[DFT (r2SCAN)] hexagonal Y2Be3Si6O18 [P6/mcc, no. 192]: average volume per atom = 13.1 A^3/atom
[DFT (r2SCAN)] tetragonal LaCu2N2 [I-4m2, no. 119], ISPIN = 1: average volume per atom = 14.7 A^3/atom
[DFT (r2SCAN)] tetragonal Ba4Cd [I4/mmm, no. 139]: average volume per atom = 55.1 A^3/atom
[r2SCAN+rVV10] orthorhombic Rb2(IO3)(NO3) [Pmn21, no. 31]: average volume per atom = 17.0 A^3/atom
[r2SCAN+D4] hexagonal GaTeCl [P63mc, no. 186]: average volume per atom = 30.8 A^3/atom; vs expt.: GaTeCl (Pnnm): volume = 28.80 Å³/atom (diffraction)
[DFT-PBEsol] orthorhombic CsPbF3 (cesium lead fluoride) [Ima2, no. 46]: average volume per atom = 21.9 A^3/atom; vs expt.: CsPbF3 (Pm-3m): volume = 22.12 Å³/atom (diffraction)
[r2SCAN+rVV10] monoclinic Sr2P2Se6 [P21/c, no. 14]: average volume per atom = 26.7 A^3/atom; vs expt.: volume = 26.68 Å³/atom (diffraction)
[DFT (r2SCAN)] rhombohedral PdCu4Al2 [R-3m, no. 166]: average volume per atom = 12.7 A^3/atom
[DFT (r2SCAN)] Ho2CrO6 [I41/acd]: average volume per atom = 12.3 A^3/atom
[DFT (r2SCAN)] triclinic Ga4Si3O8 [P-1, no. 2]: average volume per atom = 18.9 A^3/atom
[DFT-PBEsol] monoclinic NaTiO(AsO4) [Cc, no. 9]: average volume per atom = 12.1 A^3/atom
[hybrid DFT (HSE06)] zircon-type scandium arsenate: average volume per atom = 11.5 A^3/atom
[hybrid DFT (HSE06)] tetragonal Rb2CuPdCl5 [P4/mmm, no. 123]: average volume per atom = 27.4 A^3/atom
[DFT (r2SCAN)] Li11Ge2Si2 [C2/m]: average volume per atom = 14.6 A^3/atom
[DFT (r2SCAN)] hexagonal CoMoN2 [P-6m2, no. 187]: average volume per atom = 9.6 A^3/atom
[r2SCAN+rVV10] trigonal CdZr(BO3)2 [P312, no. 149]: average volume per atom = 11.0 A^3/atom
[r2SCAN+rVV10] tetragonal NbO2I [P4mm, no. 99]: average volume per atom = 22.0 A^3/atom
[r2SCAN+rVV10] vacancy-ordered double perovskite Rb2TiCl6 [Fm-3m]: average volume per atom = 26.5 A^3/atom; vs expt.: volume = 27.13 Å³/atom (diffraction)
[r2SCAN+rVV10] rhombohedral Rh2Si3Te3 [R-3, no. 148]: average volume per atom = 21.3 A^3/atom
[DFT (r2SCAN)] tetragonal KInS2 [I-42d, no. 122]: average volume per atom = 28.9 A^3/atom; vs expt.: KInS2 (C2/c): volume = 27.91 Å³/atom (diffraction)
[DFT (r2SCAN)] trigonal NaCaSbTe3 [P3m1, no. 156]: average volume per atom = 32.5 A^3/atom
[r2SCAN+rVV10] Cs2PdAs2 [Cmcm]: average volume per atom = 33.1 A^3/atom
[DFT (r2SCAN)] tetragonal PrB4C2 [I4/mmm, no. 139]: average volume per atom = 8.8 A^3/atom
[DFT (r2SCAN)] orthorhombic TlBeF3 [Cmc21, no. 36]: average volume per atom = 15.5 A^3/atom
[r2SCAN+rVV10] hexagonal Ni2SbTe [P-6m2, no. 187]: average volume per atom = 17.5 A^3/atom
[DFT (r2SCAN)] tetragonal NaCu2SbS4 [I-42m, no. 121]: average volume per atom = 21.6 A^3/atom
[hybrid DFT (HSE06)] trigonal Rb2GeF6 (rubidium hexafluorogermanate) [P-3m1, no. 164]: average volume per atom = 16.4 A^3/atom; vs expt.: volume = 15.61 Å³/atom (diffraction)
[DFT (r2SCAN)] tetragonal K2BaNb3O9 [P4/mmm, no. 123]: average volume per atom = 13.1 A^3/atom
[DFT-PBEsol] trigonal LiZnGa [P3m1, no. 156]: average volume per atom = 15.4 A^3/atom
[DFT (r2SCAN)] hexagonal Cs2Pd [P63/mmc, no. 194]: average volume per atom = 41.3 A^3/atom
[DFT (r2SCAN)] CaSc2B6 [P6/mmm]: average volume per atom = 10.7 A^3/atom
[r2SCAN+rVV10] rhombohedral Li5Al7H4 [R-3m, no. 166]: average volume per atom = 12.0 A^3/atom